Simulation summary

[r2SCAN meta-GGA] Ga2Nb3 (P4/mbm): crystal density = 8.299 g/cm^3, avg. NN distance rNN = 2.575 angstrom, lattice parameter a = 6.912 angstrom, lattice parameter c = 3.503 angstrom, first-shell ⟨d⟩ at the Nb site = 2.888 angstrom [expt.: a = 6.922, c = 3.5 Å (diffraction)]
[r2SCAN+D3(BJ)] W3SnS7Te (P3m1): crystal density = 7.131 g/cm^3, avg. NN distance rNN = 2.477 angstrom, lattice parameter a = 3.310 angstrom, lattice parameter c = 25.09 angstrom, average of the 6 shortest interatomic distances from the Sn site = 2.517 angstrom
[HSE06 hybrid DFT] AlLaF6 (Fm-3m), -2% uniaxial strain along [110]: crystal density = 3.291 g/cm^3, avg. NN distance rNN = 1.872 angstrom, min. F–1NN distance = 1.806 angstrom, longest F bond length in the first coordination shell = 1.810 angstrom, avg. transverse strain εT = 0.797 %
[r2SCAN+D3(BJ)] Re4Se5Te3 (P3m1): crystal density = 9.298 g/cm^3, avg. NN distance rNN = 2.556 angstrom, lattice parameter a = 3.501 angstrom, lattice parameter c = 25.62 angstrom, average of the 6 shortest interatomic distances from the Re site = 2.577 angstrom
[r2SCAN meta-GGA] SnInAu6 (Cmmm): crystal density = 15.27 g/cm^3, avg. NN distance rNN = 2.800 angstrom
[r2SCAN meta-GGA] Cd2Cu4SiGeS8 (Amm2): crystal density = 4.466 g/cm^3, avg. NN distance rNN = 2.262 angstrom, lattice parameter a = 7.747 angstrom, cell parameter along the b axis = 7.751 angstrom, lattice parameter c = 10.36 angstrom, average of the 4 shortest interatomic distances from the Cd site = 2.549 angstrom
[GGA-PBEsol] Hg2CdS2Se (R3m): crystal density = 6.881 g/cm^3, avg. NN distance rNN = 2.557 angstrom, lattice parameter a = 4.213 angstrom, lattice parameter c = 30.93 angstrom, average of the 4 shortest interatomic distances from the Hg site = 2.574 angstrom
[r2SCAN+rVV10] Sn3WS2Se6 (P3m1): crystal density = 6.170 g/cm^3, avg. NN distance rNN = 2.624 angstrom, lattice parameter a = 3.690 angstrom, lattice parameter c = 24.60 angstrom, average of the 6 shortest interatomic distances from the W site = 2.550 angstrom